Within DFT (r2SCAN), strontium iodate in P-1 is found to have an atomic volume of 16 Å³/atom. When it is measured, the volume is 16.06 Å³/atom (296 K, diffraction).
AuLi2Sb in F-43m was studied in DFT (r2SCAN), where its atomic volume equals 18 Å³/atom. Measurements on it find a volume of 16.71 Å³/atom (diffraction).
Within DFT (r2SCAN), Au5MgSr12 in Immm is found to have an atomic volume of 38 Å³/atom.
Within DFT (r2SCAN), AgCu2Y2 in P4/mbm is found to have an atomic volume of 20 Å³/atom.